DFT results

crystal  space group  case  theory  remark  result  experiment
ordered Mg0.5Zn0.5O  Cm, No. 8  biaxial ε∥ = +1.5%, (001) plane  PBEsol  -  static k value 7.7  -
β-yttrium pyrosilicate  C2/m, No. 12  under +1.12% shear between [010] and [100]  r²SCAN  doubtful: the differences between the cells may be largely numerical noise or rounding  reciprocal of the direction-averaged inverse hole effective mass 2.696 m_0  -
TaAsCl  -  two-dimensional (2D) nanosheet, uniaxially strained by +3.2% along a shortest lattice vector  WC  doubtful: the cells may differ in a second way, such as a distortion that only some of them made, so their differences needn't come from the stated change  DOS within ~0.2 eV of EF 0.397 states/eV per atom  -
VReS2Te2  P-6m2, No. 187  biaxial ε∥ = +3%, (0001) plane  r²SCAN  -  DOS within ~0.2 eV of EF 0.695 states/eV per atom  -
ZrVCN  P4/mmm, No. 123  -  PBEsol  doubtful  min. optical phonon freq. at Γ (imag. as negative) 201.1 cm⁻¹  -
Rb3K3Au2O2  P-4m2  -  SevenNet-0 (machine-learned potential)  -  formation enthalpy -0.75 eV per atom  -
CoVSe4  Cmmm  -  LDA  -  DOS within ~0.2 eV of EF 0.793 states/eV per atom  -
KNiHfF7  Cmcm, No. 63  -  PBE+U  -  cell length a 6.525 Å; cell parameter along the b axis 11.08 Å; unit-cell parameter c 8.026 Å  -
V2Se5  I4/mmm, No. 139  -  PBEsol  -  mean atomic volume 33.4 A^3/atom  -
rock-salt SnTe  Fm-3m  -  SevenNet-0 (machine-learned potential)  -  longitudinal wave speed cL in a polycrystal 3.620 km s⁻¹; transverse elastic wave velocity in the polycrystal 2.064 km s⁻¹; Debye temperature (elastic) 213.2 K  longitudinal speed of sound 3.23 km/s (298 K), transverse speed of sound 1750 m/s (ultrasonic pulse echo), Debye temperature 139 K (high-temperature constant value)
KMgSb  P4/nmm  on the lattice of KMgBi  HSE06  -  computed band gap 1.89 eV  -
LiMgAlF6  P312, No. 149  -  PBE  -  formation enthalpy -3.38 eV per atom  -
ordered Hf0.5Zr0.5W2  F-43m, No. 216  -  PBE  -  DOS within ~0.2 eV of EF 0.431 states/eV per atom  -
tellurium-I  -  +2% (0001) biaxial strain, out-of-plane dimension fixed  PET-OMat-S (machine-learned potential)  -  min. optical phonon freq. at Γ (imag. as negative) 71.90 cm⁻¹  -
lithium bismuthate  R-3, No. 148  -  PBE  -  average electron effective mass 0.37 m_0  -
AlB2-type TaB2  P6/mmm  -  PBE  without LO-TO splitting  ω_max(Γ) 804 cm⁻¹  -
W3SnC  Pm-3m  -  PBEsol  -  DOS within ~0.2 eV of EF 0.535 states/eV per atom  -
rhombohedral cadmium titanium oxide  -  -  PBE  -  min. optical phonon freq. at Γ (imag. as negative) 104.9 cm⁻¹; average electronic part of the relative permittivity 5.698; orientationally averaged refractive index in the long-wavelength limit 2.387; Δn (ne − no) -0.165  -
lanarkite (Pb2SO5)  -  biaxial ε∥ = +2%, (001) plane  PW91  -  mean atomic volume 16.7 A^3/atom  unstrained Pb2SO5 (C2/m): volume 15.39 Å³/atom (diffraction)
Ti4Hf2CN  P-3m1  -  r²SCAN  -  D_calc 7.925 g/cm^3; nearest-neighbor distance averaged over all atoms 2.348 Å; cell length a 3.049 Å; unit-cell parameter c 14.95 Å; ⟨dNN⟩ (Hf site, 12-fold coordination) 3.080 Å  -
Cd2PI  P3m1, No. 156  biaxial ε∥ = -2.4%, (0001) plane  LDA  -  min. optical phonon freq. at Γ (imag. as negative) 27.45 cm⁻¹  -
Na2TaNbO6  R3  +1% biaxial strain in the (0001) plane  PBE  -  mean atomic volume 13.4 A^3/atom  -
Cu4CoPtNi2  P4/mmm, No. 123  -  MACE-MPA-0 (machine-learned potential)  without LO-TO splitting  ω_max(Γ) 236 cm⁻¹  -
ordered WS1.5Se0.5  P3m1, No. 156  under 3 GPa pressure  PBE+D3(BJ)  -  cell length a 3.158 Å; unit-cell parameter c 11.93 Å; D_calc 8.745 g/cm^3; nearest-neighbor distance averaged over all atoms 2.420 Å; shortest center-to-vertex distance in the W coordination polyhedron 2.396 Å; distance from W to its farthest first-shell neighbor 2.518 Å  -
Sr2FeGe2O7  P-421m  -  r²SCAN  -  maximum site-projected spin moment 3.600 μB  -
PbAl2ZrO6  R32  -  r²SCAN  -  average electron effective mass 1.34 m_0  -
Co2AgCu  P-6m2, No. 187  -  SevenNet-0 (machine-learned potential)  -  incompressibility 145 GPa  -
CuH  P63mc  -  PBE  without LO-TO splitting  ω_max(Γ) 1169 cm⁻¹  -
PtS2  P-3m1  -  PW91  -  computed band gap 0.00 eV  band gap 0.95 eV (layer-type structure)
YAlAs2  P4/mmm, No. 123  -  r2SCAN+rVV10  doubtful  DOS within ~0.2 eV of EF 0.217 states/eV per atom  -
W2MoC2Si  Amm2, No. 38  -  PBE  -  DOS within ~0.2 eV of EF 0.430 states/eV per atom  -
MgCd2SnO4  Amm2, No. 38  +1% uniaxial deformation along [010]  r2SCAN+D3(BJ)  -  average electron effective mass 0.39 m_0  -